First-principles data

orthorhombic VMoN<sub>2</sub> in Imm2 by PET-MAD-S 1.6 (machine-learned potential) => E<sub>f</sub> -0.96 eV atom⁻¹
tetragonal K<sub>2</sub>PdF<sub>4</sub> in P4/mmm by DFT-PBE (remark: doubtful: it includes the strain energy of another functional's geometry) => E<sub>f</sub> -2.15 eV atom⁻¹
trigonal TaNbN in P3m1 by DFT (r2SCAN) => E<sub>f</sub> -0.92 eV atom⁻¹
2H-AlP by DFT (r2SCAN) => E<sub>f</sub> -0.74 eV atom⁻¹ [expt.: AlP (zincblende, F-43m): formation enthalpy = -164.4 kJ/mol (298.15 K)]
hexagonal TiMoZrC in P6<sub>3</sub>mc by DFT-PBE (remark: doubtful: it includes the strain energy of another functional's geometry) => E<sub>f</sub> -0.27 eV atom⁻¹
cubic Mo<sub>3</sub>Cu in Pm-3m by DFT-PBEsol => E<sub>f</sub> 0.19 eV atom⁻¹
tetragonal RuPdSi<sub>2</sub> in P4/mmm by DFT-PBEsol => E<sub>f</sub> -0.48 eV atom⁻¹
cubic Cr<sub>3</sub>Ga in Pm-3n by DFT-PBEsol => E<sub>f</sub> -0.08 eV atom⁻¹ [expt.: formation enthalpy = -47.1 kJ/mol (give or take 0.019, by high-temperature direct synthesis calorimetry)]
tetragonal CuIr in P4/mmm by DFT-PBEsol => E<sub>f</sub> 0.28 eV atom⁻¹
tetragonal TiTaAl<sub>2</sub> in P4/mmm by DFT (LDA) => E<sub>f</sub> -0.32 eV atom⁻¹
hexagonal Ni<sub>3</sub>C in P6<sub>3</sub>22 by DFT-PBE => E<sub>f</sub> 0.03 eV atom⁻¹ [expt.: Ni3C (R-3c): formation enthalpy = 9 kcal/mol (298 K)]
trigonal HfNbCN in P3m1 by PW91 => E<sub>f</sub> -1.09 eV atom⁻¹
tetragonal Pt<sub>3</sub>Ga in I4/mcm by DFT-PBEsol => E<sub>f</sub> -0.46 eV atom⁻¹ [expt.: Pt3Ga (Pm-3m): formation enthalpy = -165 kJ/mol (powder, direct synthesis calorimetry at 1373 K)]
cubic Na<sub>3</sub>VSe<sub>4</sub> in I-43m by DFT (r2SCAN) => E<sub>f</sub> -1.09 eV atom⁻¹
cubic TiRuIrAl in F-43m by DFT (LDA) => E<sub>f</sub> -0.98 eV atom⁻¹
trigonal GaB<sub>2</sub>P<sub>3</sub> in P3m1 by DFT (LDA) => E<sub>f</sub> -0.21 eV atom⁻¹